First-principles data

When Hf4CN2 [Cmme] (at a pressure of 5 GPa) is calculated with PET-OMAD-S (machine-learned potential), the mean atomic volume is 13 Å³ per atom. When L12 PdFe3 [Pm-3m] is calculated with PBE, the total magnetic moment per atom is 2.2 μB per atom. We ran PBE on cubic Li3Bi [Fm-3m] and found that its mean atomic volume is 19 Å³ per atom. We ran SevenNet-l3i5 (machine-learned potential) on the gallium yttrium nitride GaY3N4 [P-43m] and found that its longitudinal sound speed in the polycrystalline material is 5.831 km s⁻¹, its polycrystalline transverse sound velocity is 2.666 km s⁻¹ and its Debye temperature from elastic constants is 349.5 K. We ran PBE on MnCoNi4Al4 intermetallic [P4mm] (+3% equibiaxial strain in (001)) and found that its total magnetic moment per atom is 0.5 μB per atom. When the barium strontium titanium oxide BaSrTi2O6 [P4/mmm] (same cell size and shape as BaSrZr2O6) is calculated with PBEsol (remark: doubtful), the conduction-band effective mass is 0.65 m_e. When Pt2Sn3 [P63/mmc] is calculated with WC, the mean density of states in a window of roughly ±0.2 eV centred on EF is 0.328 states/eV per atom. We ran PBEsol on the barium mercury aluminum oxide Ba2HgAl2O6 [R-3m] and found that its conduction-band effective mass is 0.25 m_e. When RbCuTe [P4/nmm] (+1% biaxial strain in the (001) plane) is calculated with GW (G0W0@PBE), the theoretical lowest direct band-gap energy E_dir is 0.735 eV. When the palladium nickel arsenide PdNiAs [P-62m] is calculated with rSCAN, the theoretical bandgap energy is 0.0 eV. When RuNb3CN2 [I4mm] (at a pressure of 6 GPa) is calculated with r2SCAN, the mean atomic volume is 12 Å³ per atom. When InAlO3 [Pm-3m] is calculated with PBE, the mean density of states in a window of roughly ±0.2 eV centred on EF is 0.228 states/eV per atom. When Pb2Ba8AsP [Amm2] is calculated with AM05, the formation energy from the elements is -0.7 eV/atom. When the rubidium tantalum oxide RbTaO3 [Amm2] is calculated with r²SCAN+D3(BJ)-ATM, the mean atomic volume is 13 Å³ per atom. As measured, RbTaO3 (C2/m) has a volume of 16.53 Å³/atom (diffraction). When the zirconium oxide ZrO2 [P42/nmc] (uniaxial strain ε = -1% along [001]) is calculated with CHGNet 0.3.0 (machine-learned potential), the mean atomic volume is 12 Å³ per atom. Experimentally, unstrained ZrO2 (P42/nmc) has a volume of 11.16 Å³/atom (diffraction). When TiTaCo6 intermetallic [P4/mmm] is calculated with LDA, the mean density of states in a window of roughly ±0.2 eV centred on EF is 1.113 states/eV per atom, the Voigt–Reuss–Hill shear modulus is 143.1 GPa, the VRH Young's modulus is 366.2 GPa, the stiffness matrix element C11 is 404.1 GPa, the stiffness matrix element C12 is 213.6 GPa and the stiffness matrix element C13 is 214.2 GPa. When GaAlSb2 [R3m] is calculated with PBE, the theoretical lowest direct band-gap energy E_dir is 0.151 eV. We ran r2SCAN on Pd3Pt2Ge2Si3 [P3m1] (at a pressure of 2.5 GPa) and found that its mean atomic volume is 17 Å³ per atom. We ran PBEsol on ZrSiC2 [R3m] and found that its mean atomic volume is 13 Å³ per atom. When a sheet of WV2MoO10 (-0.5% biaxial strain in its plane) is calculated with PBE, the maximum spin magnetic moment on a single atom is 0.888 μB, the strain energy Es is 0.264 meV atom⁻¹ and the mean in-plane 2D stress (positive = tensile) is -0.130 N/m. We ran PBE0 on the barium telluride BaTe2 [I4/mcm] (-1% equibiaxial strain in (001)) and found that its theoretical bandgap energy is 1.5 eV. We ran r2SCAN on Ba2TiSnO6 [P4/mmm] (-2.4% biaxial strain in the (100) plane, other dimensions held) (remark: doubtful) and found that its direction-averaged hole mass mh (harmonic mean) is 1.231 m_e. We ran MACE-MPA-0 (machine-learned potential) on TaVCo4 [F-43m] and found that its formation energy from the elements is -0.1 eV/atom. We ran CHGNet 0.3.0+D3(BJ) (machine-learned potential) on the chromium fluoride CrF2 [P21/c] (+2.4% equibiaxial strain in (100)) (remark: without LO-TO splitting) and found that its highest optical phonon frequency at Γ is 402 1/cm. When LiScO2 [P63/mmc] is calculated with MACE-MPA-0 (machine-learned potential), the lowest optical-branch frequency at the BZ center (negative for an imaginary mode) is -73.18 1/cm. When In2NP [P-6m2] is calculated with rev-vdW-DF2 (remark: doubtful), the mean density of states in a window of roughly ±0.2 eV centred on EF is 0.205 states/eV per atom. We ran PBE on the hafnium titanium molybdenum nitride Hf2TiMoN4 [R3m] (+2.25% (11-20) biaxial strain, out-of-plane dimension fixed) and found that its mean density of states in a window of roughly ±0.2 eV centred on EF is 0.483 states/eV per atom, its strain energy Es is 20.03 meV atom⁻¹ and its avg. in-plane stress (+ = tension) is 12.79 GPa. We ran WC on B2 FeCo [Pm-3m] and found that its mean density of states in a window of roughly ±0.2 eV centred on EF is 0.757 states/eV per atom, its spin polarization near the Fermi level is -61.17 % and its maximum spin magnetic moment on a single atom is 2.725 μB. In experiments on it, the ordered moment is 2.8 μB (for Fe, ordered alloy, approximate, neutron diffraction and magnetization). When the tin oxide SnO2 [P6222] is calculated with RPBE+D3, the conduction-band effective mass is 0.35 m_e. Measurements on SnO2 (P42/mnm) find an electron mass of 0.3 m_e (density-of-states). When Al [Fm-3m] is calculated with PBEsol, the a-axis lattice constant is 4.016 angstrom, the density is 2.768 g cm⁻³ and the ⟨dNN⟩ is 2.839 angstrom. In experiments on it, a = 4.03 Å and the density is 2.7 g/cm³ (fcc). We ran PBE on a two-dimensional crystal of Pt2TiS2Se4 (εxx = +2%, other strain components zero, x ∥ shortest lattice vector) and found that its theoretical lowest direct band-gap energy E_dir is 0.825 eV. When Zr3Sc intermetallic [Pm-3m] is calculated with r2SCAN, the mean atomic volume is 23 Å³ per atom.